formula, symmetry, system, measured, theory, remark, volume [Å³ per atom]
tetragonal Hf2TaVCr8, "P-4m2, no. 115", -, -, AM05, -, 13
TaMnRh6, P4/mmm, -, -, DFT (r2SCAN), doubtful, 14
Zr2Te, Cmcm, +1.5% biaxial strain in the (010) plane, -, MACE-MPA-0 (machine-learned potential), -, 22
γ-gallium selenide, -, -, GaSe (P63/mmc): volume 24.24 Å³/atom (diffraction), DFT (LDA), -, 24
tetragonal LaCoAl6, "P4/mmm, no. 123", -, -, vdW-DF-cx, -, 19
orthorhombic Ti5NbNi6, "Immm, no. 71", -, -, BEEF-vdW, -, 14
triclinic Li7Al, "P-1, no. 2", -, -, hybrid DFT (HSE06), -, 18
hexagonal Zr6CuBi2, "P-62m, no. 189", -, -, hybrid DFT (HSE06), -, 22
monoclinic ruthenium tetroxide (RuO4), "C2/c, no. 15", -1% biaxial strain in the (001) plane, -, rev-vdW-DF2, -, 15
Pd4Ag5, C2/m, -1.5% biaxial strain in the (001) plane, -, PET-MAD-S 1.6 (machine-learned potential), -, 16
tetragonal Pd12AuGe3, "P4/mmm, no. 123", -, -, PET-OMat-S (machine-learned potential), -, 15
orthorhombic CsSnI2Br, "Pmmm, no. 47", started as Pmmm, -, DFT (r2SCAN), -, 44
ZnIn2, Fm-3m, -, -, DFT (PBEsol), -, 23
Mg2Cd2SSe2Te, Amm2, -, -, vdW-DF-C09, -, 28
orthorhombic HgAg4, "Immm, no. 71", -, -, hybrid DFT (HSE06), -, 18
orthorhombic Zr3CP, "Cmcm, no. 63", -, -, r²SCAN+SOC, -, 17
orthorhombic Na2MnF4, "Fmmm, no. 69", -, -, DFT (PBEsol), -, 14
Ta7Pt6, R-3m, -1.5% uniaxial strain along [11-20], -, MACE-MPA-0 (machine-learned potential), -, 17
rhombohedral ScCd3AlO6, "R3m, no. 160", -, -, DFT (PBEsol), -, 13
orthorhombic ordered In0.75Ga0.25As0.5Sb0.5, "Pmm2, no. 25", -1% uniaxial strain along [010], -, PET-OMat-S (machine-learned potential), -, 31
rhombohedral Zr2AuGa3, "R-3m, no. 166", -, -, DFT (r2SCAN), -, 17
triclinic Sc2IrNi2Pt, "P-1, no. 2", -, -, DFT (PBEsol), -, 15
orthorhombic ordered ScSe0.25S0.75, "Cmmm, no. 65", -, -, DFT (PBEsol), -, 18
tetragonal CoPdSi4, "P4/mmm, no. 123", -, -, LAK, -, 14